crystal  symmetry  system  observed  theory  remark  result
orthorhombic Lu2CaSrO5  No. 63  -  -  PBE  -  calculated least direct gap 3.52 eV
cubic SnNbCo2  No. 225  -  volume = 14.56 Å³/atom (diffraction)  r2SCAN+rVV10  -  volume 14 Å³ per atom
AgCuS  Cmcm  -  -  r2SCAN  -  energy of formation -0.2 eV per atom
Mn(OH)Cl  P63mc  -  -  r2SCAN+U+rVV10  -  energy of formation -1.6 eV per atom
rhombohedral ZnK4Te3O12  No. 166  -  -  r2SCAN  -  density 4.58 g/cm³; energy above competing phases 27 meV/atom; cohesive energy 3.73 eV/atom
rhombohedral DyLiSe2  No. 166  -  -  r2SCAN  4f moments left out  net moment 0.0 μB per atom
orthorhombic FePO4  No. 70  -  FePO4 (phase not stated): formation enthalpy = -299.6 kcal/mol (298 K)  r2SCAN  -  energy of formation -2.1 eV per atom
Ag3O4  Fm-3m  -  -  r2SCAN  -  calculated band gap 0.0 eV
Ni2TeO6  P312  -  -  r2SCAN  -  volume 12 Å³ per atom
Cr6NiPt  Pm-3  no spin  -  r2SCAN  -  calculated band gap 0.0 eV
orthorhombic Au7CaSi2  No. 65  -  -  r2SCAN  -  calculated band gap 0.0 eV
orthorhombic Cu2AsTe  No. 25  -  -  r2SCAN  -  volume 20 Å³ per atom
orthorhombic CoLiNaN  No. 38  -  -  r2SCAN  -  energy of formation -0.2 eV per atom
Heusler Pd2MnSb  Fm-3m  -  ordered moment = 4.4 μB (for Mn, magnetic and neutron diffraction study), saturation moment per atom = 1.1 μB (powder)  r2SCAN  -  largest atomic moment 4.26 μB; magnetisation 0.78 T; size of the spin polarisation at Fermi level 8 %; lead of parallel spins over the best other order 26 meV per magnetic atom
NaFeO2  I-42d  -  Na2Fe2O4 (phase not stated): formation enthalpy = -1330.5 kJ/mol (298 K)  PBE  -  energy of formation -1.5 eV per atom
monoclinic TaAg2CsTe4  No. 3  -  -  r2SCAN  -  bulk modulus 13 GPa